CaCo₂As₂ (I4/mmm, tetragonal)
functional: DFT (PBE)
lattice constant a: 4.020 angstrom
lattice parameter c: 10.28 angstrom
measured: c = 10.273 Å (ThCr2Si2-type collapsed tetragonal, x-ray diffraction)

Si₆C₅Ge (R3, rhombohedral)
functional: DFT (PBEsol)
lattice constant a: 5.561 angstrom
lattice parameter c: 15.85 angstrom

lead aluminate (Ama2, orthorhombic), Si_{Al} defect, 1-in-12 replacement
functional: DFT (PBEsol)
lattice constant a: 8.503 angstrom
b-axis lattice constant: 9.185 angstrom
lattice parameter c: 5.055 angstrom
doped-site bond distance d_avg, averaged over the 4 nearest neighbours: 1.637 angstrom
relative variation of the volume per atom: -0.584 %

YSc₂InN₄ (I4/mmm, tetragonal), Sn_{Sc} defect, 1-in-8 replacement
functional: DFT (PBE)
lattice constant a: 4.706 angstrom
lattice parameter c: 9.288 angstrom
doped-site bond distance d_avg, averaged over the 6 nearest neighbours: 2.328 angstrom
relative variation of the volume per atom: 0.431 %

Si2CGe (P-4m2)
functional: DFT (PBEsol)
lattice constant a: 3.419 angstrom
lattice parameter c: 5.132 angstrom

LaAu₂ (P6/mmm, hexagonal)
functional: DFT (r2SCAN)
lattice constant a: 4.759 angstrom
lattice parameter c: 3.706 angstrom
ρ: 12.17 g/cm³
average distance from each atom to its closest neighbor: 2.936 angstrom
shortest interatomic distance d_min: 2.747 angstrom

α-stannous oxide (P4/nmm, tetragonal)
functional: r²SCAN+D3(BJ)
lattice constant a: 3.801 angstrom
lattice parameter c: 4.772 angstrom
measured: a = 3.8, c = 4.82 Å (B10 or B11 type)

Co (Fm-3m), Pt substituting for Co, 1 in 27
functional: DFT (PBE)
lattice constant a: 3.541 angstrom
doped-site bond distance d_avg, averaged over the 12 nearest neighbours: 2.553 angstrom
relative variation of the volume per atom: 1.988 %